Simulation summary

rock-salt stannous telluride (space group Fm-3m) | GGA-PBE (remark: doubtful: the gap is so narrow that the bands may be crossed or inverted) | computed energy gap: 0.02 eV; vs lab value: band gap 0.18 eV (rock salt)
tetragonal Li2BiNbSe6 (space group P4/m), pressure: 2 GPa | GGA-PBE | electronic DOS in a window of about ±0.2 eV centered on the Fermi energy: 0.342 states/eV per atom
Pd6Ge2Si (space group P-62m), +3.6% biaxial strain in the (0001) plane | GGA-PBE (remark: doubtful) | E_strain: 13.39 meV/atom
HfZr (space group P-6m2), +2% biaxial strain in the (0001) plane | LDA | electronic DOS in a window of about ±0.2 eV centered on the Fermi energy: 0.886 states/eV per atom | mean Fermi velocity ⟨vF⟩: 3.066 10⁵ m/s | E_strain: 9.803 meV/atom | mean in-plane stress σ∥ (positive = tensile): 3.546 GPa
tetragonal SrCaSn2O6 (space group P4/mmm) | SevenNet-0 (machine-learned potential) | Voigt–Reuss–Hill shear modulus: 78.57 GPa | Young's modulus E in the Hill approximation: 199.2 GPa | c11: 271.8 GPa | c12: 80.38 GPa | c13: 77.00 GPa | c33: 273.2 GPa
orthorhombic WTi (space group Imma) | WC | electronic DOS in a window of about ±0.2 eV centered on the Fermi energy: 1.185 states/eV per atom | mean Fermi velocity ⟨vF⟩: 3.395 10⁵ m/s
monoclinic LiYO2 (space group P21/c) | GGA-PBEsol | volume: 12.8 Å^3/atom; vs lab value: volume 12.87 Å³/atom (diffraction)
rhombohedral Ti7CN6 (space group R-3m), +2.4% axial strain in the [0001] direction | LDA | computed energy gap: 0.00 eV
rhombohedral InGaAl2O6 (space group R3) | WC | computed direct gap Eg,dir: 3.128 eV
rhombohedral CdMg4S4Te (space group R3m), (0001) biaxial strain, ε = +2% | GGA-PBE | lattice strain perpendicular to the (0001) planes: -1.581 %
monoclinic InAlO3 (space group Cm) | MACE-MPA-0 (machine-learned potential) | compression modulus: 89 GPa
tetragonal Ga3AlN4 (space group P-4m2) | PET-OMAD-S (machine-learned potential) | volume: 11.2 Å^3/atom
tetragonal RbMnTe2 (space group I-4m2) | LDA | volume: 31.4 Å^3/atom
tetragonal MgLa2O4 (space group I4/mmm) | LDA (VWN) | CBM effective mass: 0.56 mₑ
GeSiO4 (space group C2221) | PBE+D3(BJ) (remark: doubtful: it includes the strain energy of another functional's geometry) | formation energy from the elements: -2.17 eV/atom
Sr2HfTiO6 (space group I4/m) | GGA-PBE (remark: doubtful) | directionally averaged hole effective mass (harmonic mean): 1.866 mₑ
rhombohedral ScInO3 (space group R3c), (0001) biaxial strain, ε = -4.5% | GGA-PBE | volume: 12.0 Å^3/atom
ilmenite-type LiNbO3 (space group R-3) | GGA-PBEsol | computed direct gap Eg,dir: 3.854 eV; vs lab value: LiNbO3 (R3c): smallest direct gap 3.9 eV (single crystal, 298 K, direct transition)
ScNi6AsP3 (space group P-6), on the lattice of ScRh6AsP3 | GGA-PBE | computed energy gap: 0.00 eV
cuprite (red copper oxide) | LDA | CBM effective mass: 0.95 mₑ; vs lab value: electron mass 0.99 m_e (cuprite, polaron mass, uncorrected)
TaWS2Se2 (space group P3m1), -0.5% biaxial strain in the (0001) plane | r²SCAN | electronic DOS in a window of about ±0.4 eV centered on the Fermi energy: 0.318 states/eV per atom
trigonal Pb2Ge5Si5 (space group P3m1), (0001) biaxial strain, ε = -1.6% | LAK | electronic DOS in a window of about ±0.4 eV centered on the Fermi energy: 0.084 states/eV per atom
tetragonal Hf3SnO8 (space group I-42m) | r2SCAN+SOC | volume: 11.2 Å^3/atom
alpha-NaH2N (space group Fddd) | HSE06@PBE | computed direct gap Eg,dir: 3.287 eV
monoclinic In2Al3PAs4 (space group Cm) | MACE-MPA-0 (machine-learned potential) | formation energy from the elements: -0.38 eV/atom
GeSb2S4, free-standing 2D crystal | HSE06 (remark: doubtful) | CBM depth below vacuum: 4.83 eV
rutile titanium(IV) oxide (space group P42/mnm) | GGA-PBEsol | volume: 10.4 Å^3/atom; vs lab value: volume 10.38 Å³/atom (diffraction)
AgCuIn (space group I4mm) | GGA-PBEsol | electronic DOS in a window of about ±0.2 eV centered on the Fermi energy: 0.249 states/eV per atom | mean Fermi velocity ⟨vF⟩: 11.84 10⁵ m/s
tau-manganese aluminum (space group P4/mmm) | GGA-PBEsol | c12: 49.61 GPa | c13: 117.6 GPa | c33: 163.4 GPa | c44: 135.3 GPa | highest spin moment of any atom: 2.230 Bohr magnetons; vs lab value: MnAl (τ, P4/mmm): ordered moment 1.94 μB (for Mn)
CuAu-ordered InGaSb2 | GGA-PBEsol | volume: 31.5 Å^3/atom
tetragonal FeRh2Pd (space group P4mm) | PET-OMat-S (machine-learned potential) | Voigt–Reuss–Hill shear modulus: 86.33 GPa | Young's modulus E in the Hill approximation: 221.5 GPa | c11: 315.5 GPa | c12: 65.40 GPa | c13: 131.3 GPa | c33: 243.8 GPa
monoclinic NiAuIn2 (space group P2/m) | revTPSS | electronic DOS in a window of about ±0.4 eV centered on the Fermi energy: 0.375 states/eV per atom